Calculated properties

Calculations on cesium lead iodide (CsPbI3) (space group P4/mbm) (under biaxial strain of +1% in the (001) plane) with DFT-PBE yield an a of 8.927 Å, a unit-cell parameter c of 6.479 Å, a density ρ of 4.636 g/cm³, a mean nearest-neighbour distance of 3.400 Å, a distance from iodine to the closest atom in its first coordination shell of 3.240 Å and a longest I–neighbour distance in the first coordination sphere of 3.249 Å. When unstrained CsPbI3 (β, tetragonal perovskite, P4/mbm) is measured, a = 8.827, c = 6.299 Å (high-temperature phase).
With AM05, we obtain for a sheet of VReS4 (+2% biaxial strain in its plane) an ionization potential of 5.64 eV.
Calculations on InGaAl2O6 (space group Cm) (-3% [100] uniaxial strain, lateral dimensions fixed) with DFT-PBE yield a strain-induced change in total energy of 5.395 meV/atom and a longitudinal stress in uniaxial tension (+) or compression (−) of -4.772 GPa.
Calculations on GaAl2P2As (space group Imm2) (sheared by +4.5% between the [001] and [100] axes) with CHGNet 0.3.0+D3(BJ) (machine-learned potential) (remark: without LO-TO splitting) yield a maximum zone-center phonon frequency (no LO-TO splitting) of 351 cm^-1.
Calculations on AlBNP (space group Cm) (+0.5% uniaxial strain along [001]) with DFT-PBEsol yield a N(E) within ~0.2 eV of E_F of 0.129 states/eV per atom, a strain-induced change in total energy of 0.183 meV/atom and a longitudinal stress in uniaxial tension (+) or compression (−) of 1.088 GPa.
Calculations on CrWVO6 (space group P-421m) (under biaxial strain of -1.2% in the (001) plane) with DFT-PBEsol yield an a of 4.542 Å, a unit-cell parameter c of 8.832 Å, a density ρ of 6.977 g/cm³, a mean nearest-neighbour distance of 1.921 Å, a distance from tungsten to the closest atom in its first coordination shell of 1.923 Å and a longest W–neighbour distance in the first coordination sphere of 1.951 Å.
With DFT-PBEsol, we obtain for ordered Ga0.5Al0.5N (space group P-6m2) an a of 3.305 Å, a unit-cell parameter c of 4.428 Å, a density ρ of 4.942 g/cm³ and a mean nearest-neighbour distance of 1.908 Å.
With MACE-MPA-0 (machine-learned potential), we obtain for Fe2Co2PtNi (space group Amm2) (under biaxial strain of -2% in the (001) plane) a volume per atom of 12.2 Å³/atom.
Calculations on PbSi4CGe4 (space group Imm2) (under biaxial strain of +3% in the (001) plane) with PET-MAD-S 1.6 (machine-learned potential) yield a strain-induced change in total energy of 14.11 meV/atom and a half-trace of the in-plane stress tensor (compression negative) of 3.556 GPa.
Calculations on PbZnO2 (space group P4/nmm) ((001) biaxial strain, ε_∥ = +3%, ε_⊥ = 0) with PBE0 yield a computed E_gap of 2.41 eV.
With DFT (LDA), we obtain for Pb2SiC (space group Pmm2) (uniaxial [001] strain of -2.4%) a N(E) within ~0.2 eV of E_F of 0.347 states/eV per atom and an average Fermi velocity of 8.825 10⁵ m/s.
With DFT-PBEsol, we obtain for Ni2NCl (space group C2) (on the lattice of Cu2NCl) a computed E_gap of 0.00 eV.
With PET-OMat-S (machine-learned potential), we obtain for Mg5In3 (space group P3m1) an elastic stiffness constant C11 of 47.22 GPa, an elastic stiffness constant C12 of 23.18 GPa, an elastic stiffness constant C13 of 25.63 GPa, an elastic stiffness constant C33 of 61.94 GPa and an elastic stiffness constant C44 of 0.34 GPa.
With DFT-PBEsol, we obtain for LiAgCSe3 (space group Cc) a volume per atom of 20.6 Å³/atom.
With DFT (LDA), we obtain for rock-salt PbTe (space group Fm-3m) a birefringence Δn (n_e − n_o) of 0.000.
With DFT-PBE, we obtain for Ru3Sb (space group Pm-3m) (fixed Ni3Sb cell) an incompressibility of 455 GPa.
Calculations on AlGaO3 (space group R3c) (+0.5% uniaxial strain along [0001]) with HSE06@PBE yield a computed E_gap of 5.66 eV. In the lab, AlGaO3 (alloy, R-3c) shows a band gap of 6.45 eV (film, XPS energy-loss onset).
With DFT-PBEsol, we obtain for Mn3Fe9Co4 (space group Pmmm) (uniaxial [001] strain of -1.5%) a net magnetic moment μ of 2.05 μB per atom.
Calculations on MoReTe4 (space group P-6m2) (pressure: 3 GPa) with rVV10 yield a D(E_F) of 0.642 states/eV per atom, a spin polarization near the Fermi level of 29.93 % and a largest single-site spin moment (m_max) of 0.452 μB.
Calculations on Sc3In3GaN7 (space group R3m) (+2.25% biaxial strain in the (0001) plane, other dimensions held) with DFT-PBEsol (remark: doubtful) yield a strain-induced change in total energy of 16.65 meV/atom.
Calculations on Nb2Ti6Si7Ge (space group Pmmm) (pressure: 6 GPa) with optB88-vdW yield a N(E) within ~0.4 eV of E_F of 0.592 states/eV per atom.
Calculations on Hf3S4Se2 (space group Cm) (under biaxial strain of -0.5% in the (010) plane) with PBE+D3(BJ) yield an a of 13.28 Å, a lattice parameter b of 3.644 Å, a unit-cell parameter c of 8.571 Å, a density ρ of 6.808 g/cm³, a mean nearest-neighbour distance of 2.555 Å and a distance from sulfur to the closest atom in its first coordination shell of 2.517 Å.
With rev-vdW-DF2, we obtain for Pt4S3Se4Te (space group Pm) (under biaxial strain of +2% in the (001) plane) a volume per atom of 21.9 Å³/atom.
Calculations on Ga4P2AsSb (space group P-42m) with DFT-PBEsol (remark: doubtful: the gap is so narrow that the bands may be inverted) yield an electron effective mass of 0.04 m₀.